Simulation summary

rhombohedral Sc2InGaO6 (R32), ordered R32 structure with 100% unlike-atom pairs
functional: SevenNet-0 (machine-learned potential)
shear modulus (VRH average): 61.17 GPa
modulus of elasticity (Hill average): 164.0 GPa
frequency of the highest optical mode at Γ in the computed cell: 640.4 1/cm
energy difference ΔE with respect to the R3 ordered configuration: 22.13 meV/atom
Poisson's ratio (Voigt–Reuss–Hill average): 0.340
aggregate compressional wave velocity VP: 6.975 km s⁻¹

orthorhombic Hf3Mo2N5 (Immm), using the Hf3Ti2N5 cell parameters
functional: PW91
average DOS within approximately ±0.2 eV of the Fermi level: 0.436 states/eV per atom

MoSe2, sheet
functional: PET-OMAD-S (machine-learned potential)
average in-plane Young's modulus Y2D: 102.7 N/m

trigonal WMoSe4 (P-3m1), +0.5% (0001) biaxial strain
functional: vdW-DF-C09
calculated VBM–CBM gap: 0.74 eV
experiment: Mo0.5W0.5Se2 (monolayer, P63/mmc): optical gap 1.57 eV (monolayer, 300 K, photoluminescence)

cubic Mn2FeSi (Fm-3m)
functional: r2SCAN meta-GGA
remark: not the ground state
net magnetization: 2.04 μB per atom

trigonal GaAlNP (P3m1)
functional: DFT (PBE)
remark: without LO-TO splitting
highest-frequency Γ mode without LO–TO splitting: 526 1/cm

trigonal MgZn3O4 (P3m1)
functional: PBE0+D3(BJ)
calculated VBM–CBM gap: 3.53 eV
experiment: MgZn3O4 (alloy, P63mc): band gap 3.83 eV (film, optical absorption)

triclinic GdWO4Br (P-1)
functional: PBE+U
formation energy per atom: -2.65 eV per atom